Mg7Se6Te (R3m) / SevenNet-l3i5 (machine-learned potential) / atomic volume 28.0 Å3/atom
In2ZnSe4 (R3m), +1% equibiaxial strain in (0001) / vdW-DF2 / atomic volume 30.5 Å3/atom; vs measured: unstrained In2ZnSe4 (I-4): volume = 26.60 Å³/atom (diffraction)
AuLiH2S2 (Pm) / DFT (PBEsol) / atomic volume 15.4 Å3/atom
Mn3Pd4 (C2/m) / HSE06 hybrid DFT (remark: not the ground state) / atomic volume 15.7 Å3/atom